DFT results

compound & space group & case & method & remark & result & measured \\
\hline
YInN$_{2}$ & R-3m & - & RPBE & - & formation enthalpy -0.55 eV per atom & - \\
KBiS2 & R-3m & - & DFT-PBE & - & cell volume per atom 27.9 A^3/atom & volume = 27.18 Å³/atom (293 K, diffraction) \\
MgHfO$_{3}$ & R32 & - & DFT-PBEsol & - & total (electronic + ionic) dielectric constant 15.0 & - \\
Si & - & sheet & DFT-PBE & - & electron work function 4.60 eV & - \\
ordered In$_{0.5}$Al$_{0.5}$Bi & P-4m2 & - & DFT-PBE & - & cell volume per atom 36.6 A^3/atom & - \\
SnS$_{2}$ & P6$_{3}$/mmc & - & PBE+D3(BJ) & - & relative energy E$_{rel}$ (reference: P63mc structure) 276.4 meV per atom & - \\
W$_{3}$S$_{4}$Se$_{2}$ & - & sheet, +3% uniaxial strain along the shortest lattice vector, other dimensions fixed & DFT-PBE & doubtful & EA 3.52 eV & - \\
wurtzite InP & P63mc & - & HSE03 & - & calculated energy gap 1.15 eV & InP (P63mc): band gap = 1.42 eV (nanostructure, 300 K, photoluminescence) \\
Sr$_{6}$SiN$_{2}$S & P4/mmm & - & PET-MAD-S 1.6 (machine-learned potential) & - & formation enthalpy -0.95 eV per atom & - \\
Zr$_{2}$Ir$_{3}$Pt$_{3}$B$_{2}$ & P4mm & - & DFT-r2SCAN & - & formation enthalpy -0.69 eV per atom & - \\
InMnBr3 & R3m & - & DFT-PBE & not the ground state; doubtful & electron effective mass m* 1.49 m_0 & - \\
WS2 & - & sheet, +3.2% uniaxial strain in its plane, at right angles to a shortest lattice vector, other dimensions held & Stillinger-Weber (force field) & without LO-TO splitting & highest Γ-point phonon frequency 486 cm^-1 & - \\